| crystal | space group | case | method | remark | result | lab value |
|---|---|---|---|---|---|---|
| CsCl-type CoHf | - | - | LAK | not the ground state; doubtful | net magnetic moment μ 0.48 Bohr magnetons per atom | - |
| monoclinic SnSi5C6 | Cm | -1.2% biaxial strain in the (001) plane | GGA-PBE | - | directionally averaged hole effective mass (harmonic mean) 0.556 mₑ | - |
| h-boron nitride | - | started as P63/mmc | r²SCAN | doubtful: it includes the strain energy of another functional's geometry | energy relative to the Fmm2 phase 0.320 meV per atom | - |
| monoclinic ordered Sc0.875Ga0.125N | P2/m | - | PET-OMat-S (machine-learned potential) | - | heat of formation -1.71 eV/atom | - |
| rhombohedral CsScPBr | R3m | - | MACE-MPA-0 (machine-learned potential) | - | C44 15.05 GPa; Poisson's ratio ν_H in the Hill approximation 0.293; longitudinal sound velocity v_l (polycrystalline) 3.663 km s⁻¹; transverse acoustic velocity v_T in polycrystalline form 1.982 km s⁻¹; θ_D from elastic constants 209.9 K | - |
| rhombohedral InAlPBi | R3m | - | HSE | - | calculated bandgap 0.00 eV | - |
| ordered AlSe0.5S0.5 | - | sheet, on the lattice of Ga2SeS | LDA | without LO-TO splitting | ω_max(Γ) 486 1/cm | - |
| HfSTe | - | sheet, +2.4% biaxial strain in its plane | PET-MAD-S 1.6 (machine-learned potential) | - | strain-induced change in total energy 11.53 meV per atom; average in-plane stress (tensile positive) 1.714 N/m | - |
| In3GaSe4 | I-42m | - | GGA-PBEsol | - | mass density 5.931 g/cm^3; mean nearest-neighbor separation 2.670 Å; unit-cell parameter a 7.918 Å; lattice parameter c 6.521 Å; ⟨d_NN⟩ (Se site, 2-fold coordination) 2.529 Å | - |
| orthorhombic GaB2P3 | Cmc21 | -1.2% biaxial strain in the (100) plane | CHGNet 0.3.0 (machine-learned potential) | - | V/N 14.3 Å3/atom | - |
| TaMoSe2Te2 | P-6m2 | - | vdW-DF-cx | doubtful: it includes the strain energy of another functional's geometry | heat of formation -0.39 eV/atom | - |
| W4Mo3N7 | P-6m2 | P-6m2 order with 14% unlike pairs | revPBE | - | density of states N(E) averaged over approximately E_F ± 0.4 eV 0.535 states/eV per atom | - |
| wurtzite Si0.5Ge0.5 | - | - | r²SCAN | - | bulk modulus 86 GPa | - |
| rhombohedral Mg2SbI | R3m | - | vdW-DF2 | without LO-TO splitting | ω_max(Γ) 277 1/cm | - |
| LiVNbO4 | P4322 | - | GGA-PBEsol | not the ground state | net magnetic moment μ 0.42 Bohr magnetons per atom | - |
| tetragonal RuNi3Si8 | P4/mmm | - | GGA-PBE | - | V/N 13.8 Å3/atom | - |
| orthorhombic ordered Sn0.5Si0.5O2 | Cmmm | +0.5% uniaxial strain along [001] | GGA-PBE | - | strain-induced change in total energy 0.245 meV per atom; applied uniaxial stress (σ > 0 for tension) 1.702 GPa | - |
| tetragonal Pb2SnTiO6 | P4/mmm | at 2 GPa | PET-OMAD-S (machine-learned potential) | - | V/N 12.6 Å3/atom | - |
| MoSnTe4 | P-6m2 | - | rev-vdW-DF2 | - | mass density 7.146 g/cm^3; mean nearest-neighbor separation 2.912 Å; unit-cell parameter a 3.619 Å; lattice parameter c 14.85 Å; ⟨d_NN⟩ (Sn site, 6-fold coordination) 3.076 Å | - |
| cubic LAO | - | +2.25% biaxial strain in the (001) plane | BLYP+D4 | without LO-TO splitting | ω_max(Γ) 701 1/cm | - |
| trigonal ordered Sn0.375Ge0.625 | P3m1 | at 2 GPa | GGA-PBE | - | lowest Γ-point phonon frequency excluding acoustic modes (imaginary reported as negative) 27.79 1/cm | - |
| monoclinic YGaAl4N6 | Cm | +1% biaxial strain in the (001) plane | PBE0@PBE | - | calculated minimum vertical band gap 4.627 eV | - |
| alpha-mercuric iodide | - | +2.4% biaxial strain in the (001) plane, other dimensions held | LDA (VWN) | - | calculated minimum vertical band gap 0.877 eV | unstrained HgI2 (tetragonal, P42/nmc): band gap 2.15 eV |
| NbZn2 | Fd-3m | - | r²SCAN | - | V/N 14.7 Å3/atom | NbZn2 (P63/mmc): volume 15.02 Å³/atom (diffraction) |
| monoclinic Zr2CoCu | Pm | +1.5% uniaxial strain along [001], other dimensions held | EAM (force field) | doubtful: it relaxed to a cell whose proportions differ from the given one's by over 8% | strain-induced change in total energy 2.159 meV per atom; applied uniaxial stress (σ > 0 for tension) 2.759 GPa | - |
| Pb2FeTaO6 | P4/mmm | - | GGA-PBE | not the ground state | net magnetic moment μ 0.41 Bohr magnetons per atom | - |
| aluminum nitride | - | - | GGA-PBE | - | V/N 10.6 Å3/atom | volume 10.43 Å³/atom (diffraction) |
| HfTiO4 | I-4m2 | -2.4% biaxial strain in the (001) plane | GGA-PBEsol | - | lowest Γ-point phonon frequency excluding acoustic modes (imaginary reported as negative) 98.18 1/cm; average electronic part of the relative permittivity 5.340; isotropically averaged refractive index n(λ → ∞) 2.311; refractive index difference n_e − n_o -0.144 | HfTiO4 (orthorhombic, Pbcn): refractive index 2.08 (film, at 550 nm, as deposited, XPS Hf:Ti 0.48:0.52) |
| PtPdGeSi | Pmn21 | - | GGA-PBE | - | density of states N(E) averaged over approximately E_F ± 0.4 eV 0.260 states/eV per atom | - |
| rhombohedral TiTaCN | R3m | on the lattice of TiWCN | GGA-PBE | - | calculated bandgap 0.00 eV | - |
| rhombohedral Co3Zn2 | R-3m | spins ferromagnetic | LDA | - | calculated bandgap 0.00 eV | - |
| orthorhombic SbB2N3 | Fmm2 | - | LDA | - | density of states N(E) averaged over approximately E_F ± 0.2 eV 0.069 states/eV per atom | - |